Calculated properties

formula  space group  method  average volume per atom [Å³/atom]  lab value
MgCdZn2S4  P3m1  PET-OMat-S (machine-learned potential)  22.4  -
orthorhombic MgZn₄O₅  Imm2, orthorhombic  DFT (PBEsol)  11.8  -
InCu3O2  R-3m  DFT (PBE)  16.6  -
tetragonal Li₂MgZrO₄  I4̄m2, tetragonal  MACE-MPA-0 (machine-learned potential)  10.3  -
Li2BaMgAs2O8  P-3  PBEsol+D3  11.9  -
zinc-blende ZnTe  -  bond-order (force field)  27.4  volume = 28.22 Å³/atom (diffraction)
monoclinic Zn₃Tl₃Al₂GaO₁₂  Cm, monoclinic  DFT (PBE)  12.4  -
Ga3AsSb2  I-4m2  PET-OMAD-S (machine-learned potential)  26.5  -
trigonal Sn₂GeSi  P3m1, trigonal  PET-OMAD-S (machine-learned potential)  27.5  -
rhombohedral InGaAsBi  R3m, rhombohedral  r2SCAN+D3(BJ)-ATM  29.8  -
monoclinic TiSi₂O₆  C2, monoclinic  r2SCAN meta-GGA  14.3  -
Sc2AlInN4  Pmm2  DFT-LDA  10.7  -
monoclinic CdBiS₂Br  C2/m, monoclinic  DFT (PBE)  26.0  volume = 24.94 Å³/atom (293 K, diffraction)
tetragonal Sr₂HfSnO₆  I4/m, tetragonal  r2SCAN+D3(BJ)  13.3  -
L12 Pd₃Au  Pm3̄m, cubic  DFT (PBE)  16.0  -
tetragonal AlNbO₄  I4̄m2, tetragonal  MACE-MPA-0 (machine-learned potential)  12.0  -
tetragonal Ir₂AlGa  P4/mmm, tetragonal  r2SCAN+rVV10  13.6  -
trigonal SnGeSi  P3m1, trigonal  DFT (PBEsol)  25.6  -
RuCoCu2  P3m1  PET-OMat-S (machine-learned potential)  12.3  -
orthorhombic Cd₂HgSTe₂  Imm2, orthorhombic  PET-MAD-S 1.6+D3(BJ) (machine-learned potential)  31.3  -
tetragonal Ba₃ZnP₂S  P4/mmm, tetragonal  DFT (PBE)  33.8  -
orthorhombic Pt₂SiGe  Pmc2₁, orthorhombic  DFT (PBE)  16.2  -
orthorhombic PtSn₄  Ccce, orthorhombic  PET-OMat-S (machine-learned potential)  24.8  volume = 23.39 Å³/atom (diffraction)
B1 LaS  -  DFT (PBE)  25.4  volume = 24.24 Å³/atom (diffraction)